r2SCAN+U run on MoTiFeO6 in P42nm finished: electron mass (in the ab plane) = 2.0 m_e, electron mass (along c) = 1.7 m_e
r²SCAN run on NbTaB3 in Cmcm finished: elastic constant (C11) = 506 GPa, elastic constant (C12) = 180 GPa, elastic constant (C13) = 179 GPa, elastic constant (C22) = 600 GPa, elastic constant (C23) = 137 GPa, elastic constant (C33) = 607 GPa
r²SCAN run on CaB8O15H4 in P21 finished: bulk over shear modulus = 1.25, longitudinal sound speed = 5.87 km/s, transverse sound speed = 3.65 km/s, mean sound speed = 4.03 km/s, Debye temperature = 551 K, minimum lattice thermal conductivity = 1.6 W/(m K)
r²SCAN run on Na3SbO3 in I-43m finished: gap slope with pressure = -9.7 meV/GPa, calculated gap slope with log volume = 0.44 eV, calculated least direct gap slope with log volume = 0.46 eV, hydrostatic bulk modulus = 45.7 GPa
r2SCAN + spin-orbit coupling run on MnCu3LiS4 in P-43m finished: orbital moments (spins along a, Cu) = 0.019 μB, orbital moments (spins along a, Mn) = -0.019 μB, orbital moments (spins along a, S) = -0.003 μB
r²SCAN run on HfY5P6 in C2/m finished: elastic constant (C46) = 21.1 GPa
r²SCAN run on Al7Au2Mg3 in R-3m finished: colour CIELAB (L*) = 91, colour CIELAB (a*) = -1, colour CIELAB (b*) = -1, colour CIELAB (C*) = 1
r²SCAN run on Ir2MgGe2 in P4/nmm finished: states at the Fermi level = 0.31 per eV per atom
r²SCAN run on Ni9TaHf2 in P4/mmm finished: states at the Fermi level = 0.87 per eV per atom
r²SCAN run on AuCeGe in P63mc finished: calculated band gap = 0.00 eV
r2SCAN+rVV10 shifted to the HSE06 gap run on AuHgRbS2 in P2/c finished: calculated onset above band gap = 0.52 eV, onset of direct absorption at 10 per μm = 3.12 eV, direct absorption at 589 nm = 0.00 per μm, efficiency of an ideal solar cell 0.5 μm thick by direct absorption = 4.0 %
r²SCAN run on AgPd3Ca6 in P21/m finished: field gradient Vzz (Ag) = -5.61 ×10²¹ V/m², field gradient's asymmetry (Ag) = 0.84
r²SCAN run on Tl2BaC2O6 in R-3m finished: calculated least direct gap with spin-orbit coupling = 3.21 eV
r2SCAN shifted to the HSE06 gap run on LaSeO3F in P-1 finished: onset of direct absorption at 1 per μm = 5.88 eV, calculated onset above band gap = 0.01 eV, onset of direct absorption at 10 per μm = 6.23 eV, direct absorption at 589 nm = 0.00 per μm, efficiency of an ideal solar cell 0.5 μm thick by direct absorption = 0.0 %
r²SCAN run on Ni2Ba2CsH11 in I4/mmm finished: calculated least direct gap = 0.51 eV
r²SCAN run on PtPd2Ba2 in Immm finished: energy of formation = -0.68 eV per atom
r²SCAN run on BiZnSrH in P3m1 finished: electron density of states mass = 0.097 m_e, effective density of conduction states at 300 K = 7.5e+17 per cm³, distance to the next conduction band = 1.30 eV, hole mass = 0.23 m_e, hole density of states mass = 0.49 m_e, effective density of valence states at 300 K = 8.6e+18 per cm³
r²SCAN run on Cr2YC2 in Fddd (remark: With all its spins parallel, the crystal lies 48 meV per spin above this order in r2SCAN, which is far more than in the model. So its spins don't follow the model, and none of these values can be relied on) finished: mean spins with what they induce (Cr) = 1.44 μB
r²SCAN run on Pb2Sb2O7 in Fd-3m finished: net spin moment (with spin-orbit coupling) = 0.22 μB per formula unit
r2SCAN+U shifted to the HSE06 gap run on InMoO4 in Cmmm finished: calculated onset above band gap = 0.18 eV, onset of direct absorption at 10 per μm = 3.65 eV, direct absorption at 589 nm = 0.51 per μm, efficiency of an ideal solar cell 0.5 μm thick by direct absorption = 16.7 %
r²SCAN run on KIO3 in R3 finished: volume = 17.8 Å³ per atom [measured: KIO3 (P1): volume = 17.78 Å³/atom (diffraction)]
r2SCAN+rVV10 shifted to the HSE06 gap run on PuO2(IO3)2 in P21/c finished: refractive index at long wavelengths = 2.03, electronic permittivity = 4.13, refractive index at 589 nm = 2.09, birefringence at long wavelengths = 0.151, birefringence at 589 nm = 0.176, Abbe number = 22
r2SCAN+U run on Al2MnLi3O6 in P-1 finished: energy of formation = -2.70 eV per atom
r²SCAN run on PdTi6As2 in P-62m finished: shear modulus = 74.4 GPa, Young's modulus = 191 GPa, Poisson ratio = 0.28, density = 6.18 g/cm³, hydrostatic bulk modulus = 145 GPa, universal anisotropy index = 0.20